Simulation summary

r2SCAN+U predicts that Ca2TiNbO6 (P21/m) has a maximum spin moment within an atomic sphere of 0.63 Bohr magnetons and a stabilization energy of the best altermagnetic state over the best competing magnetic state of -11 meV per magnetic atom.
r2SCAN gives Mn4NbRh (F-43m, cubic) a maximum spin moment within an atomic sphere of 3.06 Bohr magnetons.
r2SCAN gives F6RbRu (R-3m, rhombohedral) a maximum spin moment within an atomic sphere of 1.63 Bohr magnetons.
r2SCAN gives Cu2FeSnS4 (P-42m) a maximum spin moment within an atomic sphere of 3.21 Bohr magnetons.
r2SCAN+rVV10 gives BrCGd (C2/m, monoclinic) a maximum spin moment within an atomic sphere of 6.90 Bohr magnetons.
r2SCAN+U predicts that C-type FeO9P3 has a maximum spin moment within an atomic sphere of 4.11 Bohr magnetons, an average spin splitting in the highest 1 eV of occupied states of 0.007 eV, a splitting between spin-up and spin-down bands averaged over the bottom 1 eV of empty states of 0.001 eV and a stabilization energy of the best altermagnetic state over the best competing magnetic state of 0.6 meV per magnetic atom.
r2SCAN predicts that Ba2MnNbS6 (R-3m, rhombohedral) has a maximum spin moment within an atomic sphere of 3.61 Bohr magnetons.
r2SCAN+U gives O12P3W2 (R-3, rhombohedral) a maximum spin moment within an atomic sphere of 0.97 Bohr magnetons.
r2SCAN gives CoNiY2 (P2_1/m, monoclinic) a maximum spin moment within an atomic sphere of 1.35 Bohr magnetons.
r2SCAN predicts that CGeLaMn2 (Cmcm, orthorhombic) has a maximum spin moment within an atomic sphere of 2.88 Bohr magnetons and a stabilization energy of the best altermagnetic state over the best competing magnetic state of -129 meV per magnetic atom.
r2SCAN gives AsCr4P3 (Pmm2, orthorhombic) a maximum spin moment within an atomic sphere of 2.61 Bohr magnetons and a stabilization energy of the best altermagnetic state over the best competing magnetic state of -4.3 meV per magnetic atom.
r2SCAN+U predicts that Mn5O18Te3Zn4 (C2/c, monoclinic) has a maximum spin moment within an atomic sphere of 4.11 Bohr magnetons and a stabilization energy of the best altermagnetic state over the best competing magnetic state of -1.6 meV per magnetic atom.
r2SCAN predicts that CoS4Ti2 (C2/m, monoclinic) has a maximum spin moment within an atomic sphere of 1.76 Bohr magnetons.
r2SCAN+U predicts that Mo3O10Ra4 (Immm, orthorhombic) has a maximum spin moment within an atomic sphere of 1.25 Bohr magnetons.
r2SCAN+U+rVV10 predicts that Bi2F8Fe (C2/m, monoclinic) has a maximum spin moment within an atomic sphere of 3.52 Bohr magnetons.
r2SCAN predicts that UV2Al20 (Fd-3m) has a maximum spin moment within an atomic sphere of 2.24 Bohr magnetons.
r2SCAN+rVV10 predicts that C12H12CoN4O4 (C2/c, monoclinic) has a maximum spin moment within an atomic sphere of 2.57 Bohr magnetons.
r2SCAN predicts that Y5In (P4/mmm) has a maximum spin moment within an atomic sphere of 0.34 Bohr magnetons.
r2SCAN predicts that Sr2LuRuO6 (P21/c) has a maximum spin moment within an atomic sphere of 1.58 Bohr magnetons, an average spin splitting in the highest 1 eV of occupied states of 0.016 eV, a splitting between spin-up and spin-down bands averaged over the bottom 1 eV of empty states of 0.007 eV and a stabilization energy of the best altermagnetic state over the best competing magnetic state of -1.2 meV per magnetic atom. Experiment gives it an ordered moment of 2.1 μB (powder, for Ru, neutron diffraction).
r2SCAN gives Ca3Cr3N5 (P-1, triclinic) a maximum spin moment within an atomic sphere of 1.74 Bohr magnetons.
r2SCAN predicts that VCu5Al2 (P4/mmm) has a maximum spin moment within an atomic sphere of 1.88 Bohr magnetons.
r2SCAN gives CrGe2La6S14 (P1, triclinic) a maximum spin moment within an atomic sphere of 3.37 Bohr magnetons.
r2SCAN+U+rVV10 gives CrF6O2Sb (P-1, triclinic) a maximum spin moment within an atomic sphere of 0.80 Bohr magnetons.
r2SCAN gives MnRh9V2 (P4/mmm, tetragonal) a maximum spin moment within an atomic sphere of 3.80 Bohr magnetons.